First-principles data

* Sc₃Li₂NaN₃Cl₃ in No. 8, -1.2% biaxial strain in the (010) plane: DFT-HSE06 computed smallest direct gap 4.866 eV
* rock-salt NaF in No. 225: PBE+SOC volume 13.1 Å³ per atom; vs measured: volume = 12.49 Å³/atom (341 K, diffraction)
* Mn₄CsO₈ in No. 87: PBE+U largest spin moment on one atom 3.540 μB
* Ti3Al in P63/mmc, -2.25% biaxial strain in the (0001) plane, other dimensions held: MACE-MPA-0 (machine-learned potential) lowest optical phonon at the zone centre (negative if imaginary) 128.7 cm⁻¹
* ordered Ta₀.₆Nb₀.₄C in No. 12, +2% uniaxial strain along [010], other dimensions held: DFT-r2SCAN density of states within about 0.2 eV of the Fermi level 0.324 states/eV per atom, energy relative to the unstrained cell 8.095 meV/atom, uniaxial stress, positive in tension 11.46 GPa
* monoclinic InSe in C2/m: PBE+D3(BJ) lattice constant a 11.88 Å, lattice constant b 4.136 Å, lattice constant c 4.514 Å, density 6.210 g/cm³, mean distance to the nearest neighbour 2.687 Å, β of the conventional cell 110.8 °; vs measured: InSe (phase not stated): density = 5.55 g/cm³
* 4H-SiC in No. 186, +0.5% uniaxial strain along [0001]: DFT-PBEsol energy relative to the unstrained cell 0.387 meV/atom, uniaxial stress, positive in tension 2.655 GPa
* PbSrBr₄ in No. 129, at 2 GPa: rev-vdW-DF2 volume 29.1 Å³ per atom
* Co₆FeMn in No. 123: PET-OMat-S (machine-learned potential) elastic constant C44 126.1 GPa, Poisson's ratio (Hill average) 0.156, longitudinal speed of sound in a polycrystal 4.803 km/s, transverse speed of sound in a polycrystal 3.065 km/s, elastic Debye temperature 451.5 K
* AlGa₂N₃ in No. 44: SevenNet-l3i5 (machine-learned potential) bulk modulus 177 GPa
* Hf2SSe3 in P3m1: DFT (LDA) (remark: doubtful: the gap is so narrow that the bands may be crossed or inverted) computed band gap 0.13 eV; vs measured: Hf2SSe3 (alloy, P-3m1): band gap = 1.35 eV (300 K, optical absorption edge)
* AlB5N6 in Amm2: optB88-vdW volume 10.0 Å³ per atom
* WIn₂O₆ in No. 136, -1% biaxial strain in the (001) plane: DFT-PBE lowest optical phonon at the zone centre (negative if imaginary) 60.66 cm⁻¹
* ordered Sn₀.₅Ge₀.₄Si₀.₁ in No. 8, +2% uniaxial strain along [010]: DFT-r2SCAN density of states within about 0.2 eV of the Fermi level 0.041 states/eV per atom, energy relative to the unstrained cell 2.995 meV/atom, uniaxial stress, positive in tension 1.738 GPa
* Sc₂Zn₂S₅ in No. 164: vdW-DF-C09 computed smallest direct gap 1.796 eV
* ReSnSe₄ in No. 10: rev-vdW-DF2 magnetic moment 0.13 μB per atom
* gray Se: DFT-r2SCAN shear modulus (Hill average) 8.16 GPa, Young's modulus (Hill average) 20.77 GPa, elastic constant C11 14.74 GPa, elastic constant C12 5.94 GPa, elastic constant C13 15.08 GPa; vs measured: shear modulus = 9 GPa, Young's modulus = 23.4 GPa (trigonal, isotropic value calculated from elastic data), C11 = 18.7 GPa (hexagonal, single crystal, 300 K), C12 = 7.1 GPa (hexagonal, single crystal, 300 K), C13 = 25.2 GPa (trigonal, single crystal, 298 K)
* rhombohedral KO₃I in No. 160: DFT-PBEsol lowest optical phonon at the zone centre (negative if imaginary) 89.89 cm⁻¹, mean electronic relative permittivity 4.160, long-wavelength refractive index (mean over directions) 2.039, birefringence (extraordinary less ordinary index) -0.169; vs measured: KO3I (P1): refractive index = 1.8343 (at 589 nm, greatest principal value)
* Ta₃CrV₂C₆ in No. 12, +0.8% biaxial strain in the (100) plane: DFT-PBEsol computed band gap 0.00 eV
* α-InCuSe₂, -2% uniaxial strain along [001]: DFT-PBE lattice constant a 5.915 Å, lattice constant c 11.57 Å, density 5.516 g/cm³, mean distance to the nearest neighbour 2.494 Å, shortest distance from Se to its first shell of neighbours 2.440 Å, longest distance from Se to its first shell of neighbours 2.654 Å; vs measured: unstrained InCuSe2 (chalcopyrite, I-42d): density = 5.77 g/cm³; unstrained InCuSe2 (tetragonal, I-42d): a = 5.782, c = 11.62 Å
* Cd₂PCl in No. 99: DFT (LDA) (remark: doubtful) hole mass (harmonic mean over directions) 0.886 m_e
* scheelite WCaO₄: DFT-PBEsol lowest optical phonon at the zone centre (negative if imaginary) 76.53 cm⁻¹
* TaYIBr₇ in No. 1: PBE+D3(BJ) electron effective mass 1.53 electron masses
* LaFeNi4 in P-6m2: WC magnetic moment 0.64 μB per atom
* Sn₆Mn₆Lu in No. 191, on the lattice of LuRe6Sn6: DFT-PBE magnetic moment 1.04 μB per atom
* LiSbO₂ in No. 15: DFT-PBEsol hole mass (harmonic mean over directions) 0.937 m_e
* spinel Co₂SiO₄, no spin: DFT-PBE lattice constant a 8.011 Å, density 5.425 g/cm³, mean distance to the nearest neighbour 1.783 Å; vs measured: Co2SiO4 (γ (spinel), Fd-3m): a = 8.14 Å (single crystal, X-ray diffraction), density = 5.173 g/cm³ (296 K, X-ray diffraction)
* PbSn₂Si₅ in No. 6: GFN1-xTB (tight binding) volume 26.5 Å³ per atom
* YSe in No. 225, on the lattice of YS: DFT-PBE bulk modulus 133 GPa; vs measured: YSe (Fm-3m): bulk modulus = 82 GPa (powder, high-pressure energy-dispersive XRD)
* rutile SnO₂ in No. 136, +1.2% shear strain between [100] and [001]: HSE06@PBE computed band gap 2.72 eV; vs measured: SnO2 (P42/mnm): band gap = 3.7 eV (n-type)
* Mn₂BaB₂O₇ in No. 1: PBE+U volume 16.1 Å³ per atom
* MgSnSiO5 in Amm2: DFT-HSE06 computed smallest direct gap 4.346 eV